DFT results

According to HSE06, baddeleyite-type HfO2 has a HSE06 Raman shift of the most intense line above 50 cm⁻¹ of 499 1/cm, a dS/dΩ of the strongest Raman line with ω > 50 cm⁻¹ (HSE06) of 69.8 10⁻⁹ per cm and steradian, a HSE06 differential Raman cross section per unit volume summed over all non-LO lines above 50 cm⁻¹ of 349.8 10⁻⁹ per cm and steradian, a fraction of the total integrated Raman intensity in the strongest peak (HSE06) of 20 % and a frequency of the highest optical mode at Γ calculated with the HSE06 hybrid functional, neglecting LO–TO splitting of 774 1/cm. Experimentally, it has a highest zone-centre phonon of 773 cm⁻¹ (Raman scattering).